Calculated properties

Compound	Symmetry	Case	Functional	Remark	Result	observed
Pt$_3$Fe	P4/mmm	+1.6% [100] uniaxial strain	DFT-LDA	-	magnetization M 0.0 μ_B/atom	unstrained Pt3Fe (disordered fcc, Fm-3m): saturation moment per atom 1 μB (disordered by cold working, low temperature)
PtCoO$_2$	R-3m	-3% [11-20] uniaxial strain	r²SCAN	doubtful	E(ε) − E(0) 9.398 meV/atom	-
CaCl2-type calcium bromide	-	-	r²SCAN	doubtful	hole eff. mass (directional harmonic avg.) 1.283 m_e	-
Hf$_2$NbMoN$_4$	P3m1	-	PET-OMat-S (machine-learned potential)	-	G$_{VRH}$ 140.9 GPa; VRH Young's modulus 359.3 GPa; elastic tensor component C$_{11}$ 406.7 GPa; elastic tensor component C$_{12}$ 131.0 GPa; elastic tensor component C$_{13}$ 204.8 GPa; elastic tensor component C$_{33}$ 562.4 GPa	-
Hg$_2$Au$_2$O$_5$	P-3m1	-	PBE+D3(BJ)	-	average DOS within approximately ±0.2 eV of the Fermi level 0.427 states/eV per atom	-
Pb$_5$Ge$_3$O$_8$	Cm	at 1 GPa	rev-vdW-DF2	-	hole eff. mass (directional harmonic avg.) 2.318 m_e	-
MgZnSSe	Pmm2	-	GGA-PBE	-	hole eff. mass (directional harmonic avg.) 0.442 m_e	-
Ti$_2$HfMoC$_4$	C2/m	-1.2% [010] uniaxial strain	DFT-LDA	-	volume per atom 10 Å³ per atom	-
Al2Te3	R3	+4.5% shear strain between [1-100] and [0001]	CHGNet 0.3.0+D3(BJ) (machine-learned potential)	-	E(ε) − E(0) 0.760 meV/atom; tangential stress 0.157 GPa	-
Co4AlSiO8	F-43m	-	GGA-PBE	-	volume per atom 10 Å³ per atom	-
Ag	R-3m	-	revTPSS	-	average DOS within approximately ±0.2 eV of the Fermi level 0.273 states/eV per atom; average electron speed at the Fermi level 12.95 10⁵ m/s	-
La$_2$ScTiO$_6$	Pm	-	GGA-PBEsol	-	crystallographic density D$_x$ 5.076 g/cc; avg. NN distance r$_{NN}$ 2.053 angstrom; cell parameter a 6.102 angstrom; b 3.912 angstrom; c-axis length 6.770 angstrom; angle β between the conventional lattice vectors a and c 109.2 deg	-
PbGe$_3$Si$_2$N$_8$	Pm	-3.6% axial strain along [010] at fixed cross-section	GGA-PBE	-	m$_e$* 0.36 m_e	-
B2 platinum manganese	Pm-3m	-	GGA-PBEsol	not the ground state	cell parameter a 3.082 angstrom; crystallographic density D$_x$ 14.18 g/cc; avg. NN distance r$_{NN}$ 2.669 angstrom	-
Li$_2$SbNbO$_6$	Amm2	-	r2SCAN0	-	theoretical minimum direct energy gap 4.277 eV	-
CrTiNbN3	P-3m1	P-3m1 order with 33% unlike pairs	PET-OMat-S (machine-learned potential)	-	E$_f$ -1.1 eV per atom	-
H-lanthanum borate	P2$_1$/m	-1% [001] uniaxial strain	mBJ	-	hole eff. mass (directional harmonic avg.) 1.691 m_e	-
MgMnO$_2$	R-3m	-	GGA-PBEsol	not the ground state	maximum local spin moment 4.422 Bohr magnetons	-
NbMoS$_4$	P2/m	at 1 GPa	DFT-LDA	-	volume per atom 17 Å³ per atom	-
RuCo$_2$Cu	C2/m	+3.6% [010] uniaxial strain	GGA-PBEsol	not the ground state	largest Ru–ligand distance in the first coordination shell 2.620 angstrom; average strain perpendicular to the loading direction -1.255 %	-
La$_2$MnFeSi$_2$	P-4m2	-	SevenNet-l3i5 (machine-learned potential)	-	lowest optical-branch frequency at the BZ center (negative for an imaginary mode) 79.91 1/cm	-
WNbS$_2$Se$_2$	P3m1	-	optB88-vdW	-	volume per atom 20 Å³ per atom	-
B1 strontium sulphide	-	+3% axial strain along [001] at fixed cross-section	PBEsol+D3(BJ)	-	lowest optical-branch frequency at the BZ center (negative for an imaginary mode) 155.5 1/cm	-
CdZnNb$_2$S$_7$	C2	ε$_{biax}$ = +1.5% in the (001) plane, all other strains zero	PBE0@PBE	-	theoretical minimum direct energy gap 2.350 eV	-
3R-CaSi2	R-3m	-2.4% biaxial strain in the (0001) plane	GGA-PBE	without LO-TO splitting	ω$_{max}$(Γ) 438 1/cm	unstrained CaSi2 (layered Zintl phase, R-3m): highest zone-centre phonon 415 cm⁻¹ (powder, Raman spectroscopy)
Sr$_2$ZrTiO$_6$	P4/mbm	-	RPBE+U	doubtful	hole eff. mass (directional harmonic avg.) 1.800 m_e	-
TaSi2C3	P3m1	-1.5% uniaxial strain along [0001]	GGA-PBE	-	theoretical band gap 0.0 eV	-
NbSi$_2$CGe$_2$	Imm2	-	GGA-PBE	-	volume per atom 18 Å³ per atom	-
2H-molybdenum ditelluride	-	+2% axial strain along [11-20] at fixed cross-section	r2SCAN+rVV10	-	lowest optical-branch frequency at the BZ center (negative for an imaginary mode) 22.18 1/cm	-
La$_2$RuAlO$_6$	Fm-3m	-	GGA-PBE	doubtful: it includes the strain energy of another functional's geometry	E$_f$ -2.7 eV per atom	-
MgCd2SSe2	Imm2	-3.6% biaxial strain in the (001) plane, other dimensions held	HSE03	-	theoretical minimum direct energy gap 2.133 eV	-
Ag$_2$CuAl	P-6m2	at 4 GPa	GGA-PBEsol	-	volume per atom 15 Å³ per atom	-